Computed values

Fe3GaBi (R-3m), -0.8% biaxial strain in the (0001) plane by DFT (PBEsol) → magnetization M 1.24 μB/atom
FeBr2, sheet, +1% biaxial strain in its plane by LDA (VWN) → magnetization M 1.33 μB/atom
CsCl-type HgLu by DFT (PBEsol) → cell volume per atom 23.2 A^3/atom [measured: volume 23.46 Å³/atom (diffraction)]
Mn2LaNaF8 (I422) by PBE+U → cell parameter a 5.536 Å, lattice constant c 11.09 Å
vanadium dioxide(B) (C2/m) by DFT (PBEsol) → DOS near EF (about ±0.4 eV) 0.432 states/eV per atom, spin polarisation in the vicinity of the Fermi level 85.50 %, largest on-site spin moment 1.108 μB
cubic molybdenum trioxide, at the lattice parameters of ReO3 by PET-OMAD-S (machine-learned potential) → bulk elastic modulus 252 GPa
sphalerite (zinc sulfide), -1.5% isotropic strain within the (001) plane by PET-OMat-S (machine-learned potential) → cell volume per atom 19.9 A^3/atom [measured: unstrained ZnS (F-43m): volume 20.51 Å³/atom (diffraction)]
ZnTe (zinc telluride) (F-43m) by PBEsol+U → cell volume per atom 27.4 A^3/atom [measured: volume 28.22 Å³/atom (diffraction)]
Nb2Hf4CN5 (P-3m1) by TPSS → DOS near EF (about ±0.4 eV) 0.238 states/eV per atom
MoWSe2Te2 (P-6m2), uniaxial strain ε = -1% along [11-20] by rev-vdW-DF2 → computed electronic band gap 0.59 eV
rutile GeO2 (P42/mnm), -0.5% biaxial strain in the (001) plane by PBE+D3(BJ)-ATM (remark: without LO-TO splitting) → highest Γ-point phonon frequency 814 cm⁻¹ [measured: unstrained GeO2 (rutile, P42/mnm): highest zone-centre phonon 870 cm⁻¹ (single crystal, B2g, Raman)]
ZnCdSeTe (P3m1) by PET-OMat-S (machine-learned potential) → E_f -0.50 eV per atom